Crystal; Symmetry; System; Theory; Remark; Result; measured
GdHfMn4; P6_3/mmc, #194; -; PBE+U; -; formation enthalpy 0.0 eV per atom; -
SnGe5C2; P3m1, #156; -; rev-vdW-DF2; -; formation enthalpy 1.1 eV per atom; -
Ga3AlAs3Sb; Pmm2, #25; -; LDA; without LO-TO splitting; top zone-centre optical mode 367 1/cm; -
Eu4Ir7Rh3B4; R-3m, #166; -; PBE+U; -; total magnetic moment per atom 1.5 Bohr magnetons per atom; -
beta-Si3N4; P63/m; -; PBE; doubtful: it includes the strain energy of another functional's geometry; formation enthalpy -1.1 eV per atom; formation enthalpy = -828 kJ/mol (powder, 298.15 K, fluorine combustion calorimetry)
SrCaTiMnO6; Pmmm, #47; +1.5% (001) biaxial strain; PET-OMat-S (machine-learned potential); -; "E(ε) − E(0) 5.030 meV atom⁻¹; mean in-plane stress (negative in compression) 4.500 GPa"; -
Ge; -; 2D sheet; PBE; -; average DOS within approximately ±0.2 eV of the Fermi level 0.185 states/eV per atom; -
Cd5MgS5Se; P31m, #157; -; PBEsol+D3(BJ); doubtful: it includes the strain energy of another functional's geometry; formation enthalpy -0.8 eV per atom; -
Zr2Co3Ge; P6_3/mmc, #194; -; PBE; -; maximum spin magnetic moment on a single atom 0.000 μ_B; -
SrCaTe2; R-3m, #166; -; LDA; -; me* 0.32 m_0; -
Ti2NiZn; P4/mmm; -; MACE-MPA-0 (machine-learned potential); without LO-TO splitting; top zone-centre optical mode 232 1/cm; -
Bi2S3; R-3m, #166; -; PBEsol0; -; calculated energy band gap 1.9 eV; Bi2S3 (phase not stated): band gap = 1.3 eV (direct, approximate)